DFT results

formula	space group	method	volume [Å³/atom]	experimental value
zinc-blende BP	F-43m	PBE+D3(BJ)	11.4	volume = 11.77 Å³/atom (diffraction)